Calculated properties

1. Hf1 Hg1 [P3̄m1, No. 164]: r²SCAN D_calc 14.22 g/cm³, energy of cohesion 3.46 eV per atom, DOS at E_F 0.554 per eV per atom
2. Al2 O4 V1 [P4₁22, No. 91], (110) surface: r²SCAN+U surface energy per unit area 1.71 J m-2
3. Ni6Ge2B [P-62m], (21-30) surface, no spin: r²SCAN surface energy per unit area 1.95 J m-2
4. B2 Ni7 Yb3 [R3̄m, No. 166]: r²SCAN K_0 134 GPa
5. Hf12 Mo4 N24 Sc7 Ti1 [C2, No. 5]: r²SCAN energy relative to competing phases 20 meV/atom, DOS at E_F 0.09 per eV per atom
6. Fe1 Ni1 Sb6 [Pn3̄, No. 201], (301) surface, no spin: r²SCAN surface energy per unit area 0.91 J m-2
7. Ba1 Nb2 O6 [Pbam, No. 55], (120) surface: r²SCAN surface energy per unit area 0.79 J m-2
8. Hf1 O4 Zr1 [P1̄, No. 2]: r²SCAN, of the electrons alone, at long wavelengths Δn 0.091, index of refraction (n) 2.168
9. O4 Ti1 Tl4 [I4̄, No. 82], (103) surface: r²SCAN+rVV10 surface energy per unit area 0.41 J m-2
10. CdZnS2 [I-42d]: HSE calculated smallest direct gap 2.64 eV, bandgap calculated with spin–orbit coupling (SOC) 2.62 eV
11. Pt3 Ta1 [Pmmn, No. 59], (001) surface: r²SCAN work function φ 5.24 eV
12. Ba1 Hf2 N4 Ti1 [R3̄m, No. 166]: r²SCAN shear modulus 133 GPa, Young's modulus 325 GPa
13. inverse spinel MgIn₂O₄ [P4₁22, No. 91]: r²SCAN shear modulus 58 GPa, Young's modulus 155 GPa
14. O18 Sr6 Ti5 [P2₁/c, No. 14]: r²SCAN+U mean specific surface energy of the Wulff polyhedron 0.88 J m-2, Wulff area ratio A_{hkl}/A_total for the dominant form 51 %, Wulff shape flatness 1.79, elongation of the equilibrium crystal habit 1.09, sphericity Ψ of the equilibrium particle shape 0.81, E_f of a 5 nm nanoparticle -3.083 eV per atom
15. Cs1 Ge1 N3 Sc4 [Cmcm, No. 63]: r²SCAN surface energy γ of the lowest-energy face in its most stable termination 0.05 J m-2, work function ϕ of the energetically favoured termination of the easiest-to-form crystal face 1.17 eV
16. Ni1 Si1 [Cmcm, No. 63]: r²SCAN average volume per atom 12.4 Å³ per atom; vs experimental value: Ni1 Si1 (Pnma): volume = 12.10 Å³/atom (diffraction)
17. Hf12 N7 Zr1 [R3̄, No. 148], Vac_N⁰ defect: r²SCAN vacancy-induced change in total magnetic moment 0.00 μ_B
18. CuNi3Te4 [C2/m]: r²SCAN+rVV10 average volume per atom 18.6 Å³ per atom
19. Mg1 Pt1 Zn1 [Imma, No. 74]: GGA-PBEsol K_0 129 GPa
20. B5 C1 P5 Si1 [P3m1, No. 156], (101̄0) surface: r²SCAN+rVV10 (remark: may be polar) surface energy per unit area 2.60 J m-2
21. As2 Ba4 Ga1 K1 Te3 [P2₁/c, No. 14], (102) surface: r²SCAN+rVV10 surface energy per unit area 0.41 J m-2
22. NaSr4GaAs2Te3 [Cccm], neutral Te vacancy: r²SCAN+rVV10 vacancy-induced change in total magnetic moment 0.00 μ_B
23. N2O3 [P212121]: HSE06+D3 calculated energy gap 2.88 eV
24. Ge4 Mg1 O24 Sr8 Ta3 [Pm3̄m, No. 221]: r²SCAN formation energy per atom -2.86 eV per atom
25. Cd2RuCl6 [C2/m]: HSE calculated energy gap 3.14 eV
26. LiV3Cu3 [Cmmm]: HSE calculated energy gap 0.00 eV
27. CaSnSe2 [I41/amd]: r²SCAN+rVV10 K_0 54 GPa
28. As3 Ba2 La2 [R3̄m, No. 166]: optB86b-vdW D_calc 4.97 g/cm³, energy relative to competing phases 62 meV/atom, DOS at E_F 0.36 per eV per atom
29. Mo3 O12 V2 [P2₁/c, No. 14]: r²SCAN+rVV10 shear modulus 29 GPa, Young's modulus 59 GPa
30. Li18ScHf3Zr5N17 [P1]: HSE bandgap calculated with spin–orbit coupling (SOC) 1.71 eV
31. Cd15 Ge16 Hg1 N32 [P1, No. 1]: r²SCANh bandgap calculated with spin–orbit coupling (SOC) 2.04 eV, D_calc 6.96 g/cm³, energy relative to competing phases 24 meV/atom
32. C1 N4 Sr4 [Pnma, No. 62]: the study of doping limits (r²SCAN+rVV10, against HSE06's band edges) E_F − E_V at the p-type doping limit 0.56 eV, E_CBM − E_pin for n-type doping -0.10 eV, higher of the two doping limits, each measured into the gap from its band edge 0.56 eV